We ran HISS on trigonal Zn2BeTe3 (space group P3m1) (pressurized to 1 GPa) and found that its calculated energy band gap is 2.94 eV. We ran DFT-PBEsol on cubic GaAs2 (space group Pa-3) (remark: doubtful) and found that its electronic density of states near the Fermi level (within about 0.4 eV) is 0.540 states/eV per atom. We ran HISS+SOC on monoclinic Li2GeI4 (space group C2/m) (in the Li2SnI4 lattice) and found that its calculated E_g (direct) is 3.378 eV. When cubic FeCrNb2 (space group Fm-3m) is calculated with DFT-r2SCAN (remark: without LO-TO splitting), the ω_max(Γ) is 275 1/cm. When dhcp Pd is calculated with DFT-r2SCAN, the phonon resistivity ρ_ph perpendicular to c at T = 300 K is 16.34 μΩ-cm, the 300 K lattice-scattering resistivity along c is 29.17 μΩ-cm and the 300 K electron mean free path is 4.437 nm. As measured, Pd (Fm-3m) has a resistivity of 10.8 μΩ cm (293 K) and a resistivity of 10.8 μΩ cm (bulk value). We ran DFT-PBEsol on orthorhombic Sn3Si6C (space group Imm2) (under biaxial strain of +3% in the (001) plane, other dimensions fixed) and found that its average nearest-neighbor distance ⟨d_NN⟩ is 2.385 Å, its minimum distance from C to its nearest neighbors is 2.173 Å and its longest center-to-vertex distance in the C coordination polyhedron is 2.343 Å. We ran DFT-HSE06 on tetragonal Pd3LiCa8 (space group P422) and found that its electronic density of states near the Fermi level (within about 0.4 eV) is 0.566 states/eV per atom. When orthorhombic ZrTaC2 (space group Pmmn) is calculated with GAM, the electronic density of states near the Fermi level (within about 0.2 eV) is 0.280 states/eV per atom. When CuAgS (space group C2/m) is calculated with rVV10, the V/N is 17.2 Å³ per atom. In experiments on CuAgS (Pmc21), the volume is 17.58 Å³/atom (13 K, diffraction). We ran AM05 on orthorhombic TaP (space group Cmcm) and found that its electronic density of states near the Fermi level (within about 0.2 eV) is 0.460 states/eV per atom and its average Fermi velocity is 4.648 10⁵ m/s. When Zn2SSe (space group R3m) is calculated with RS-DDH, the calculated energy band gap is 2.63 eV. We ran DFT-PBEsol on KNaAu2Se2 (space group Amm2) (remark: without LO-TO splitting) and found that its ω_max(Γ) is 237 1/cm.